Computed values

When Na2MoF5 (sodium molybdenum fluoride) in P4/mmm is calculated with TPSS (remark: not the ground state; doubtful: it includes the strain energy of another functional's geometry), the formation energy per atom is -2.32 eV per atom.

We ran DFT-LDA on Mg2Cd3S4Te in R3m (remark: doubtful: it includes the strain energy of another functional's geometry) and found that its formation energy per atom is -0.84 eV per atom.

When ZrW3B4 (zirconium tungsten boride) in Pmm2 is calculated with LAK (remark: doubtful: it includes the strain energy of another functional's geometry), the formation energy per atom is -0.44 eV per atom.

We ran BEEF-vdW on MgZn2Se2Te in P3m1 and found that its formation energy per atom is -0.73 eV per atom.

We ran DFT (PBEsol) on Ga5Al3N8 (gallium aluminum nitride) in R3m and found that its formation energy per atom is -0.90 eV per atom.

When LaTiZnGe2 (lanthanum titanium zinc germanide) in I-4m2 is calculated with DFT-LDA, the formation energy per atom is -0.64 eV per atom.

When Zn5S3Se2 in Cm is calculated with HSE06 hybrid DFT, the formation energy per atom is -0.93 eV per atom.

We ran DFT (PBEsol) on the Sc-Au-Zn compound Sc2AuZn in P4/mmm and found that its formation energy per atom is -0.63 eV per atom.

We ran SevenNet-0 (machine-learned potential) on bismuth oxyselenide in I4/mmm and found that its formation energy per atom is -1.02 eV per atom. Measurements on Bi2O2Se (I4/mmm) find a formation enthalpy of -438 kJ/mol (give or take 0.035, at 298 K, from decomposition pressures).

We ran MACE-MPA-0 (machine-learned potential) on ZrWAlC (zirconium tungsten aluminum carbide) in P-3m1 and found that its formation energy per atom is -0.29 eV per atom.

We ran DFT-LDA on the Ru-Ni-Al compound Ru2NiAl3 in Cmmm (remark: doubtful: it includes the strain energy of another functional's geometry) and found that its formation energy per atom is -0.73 eV per atom.

When the Sc-Zr-Cu-Ga compound ScZrCu2Ga2 in P-6m2 is calculated with HSE06 hybrid DFT, the formation energy per atom is -0.51 eV per atom.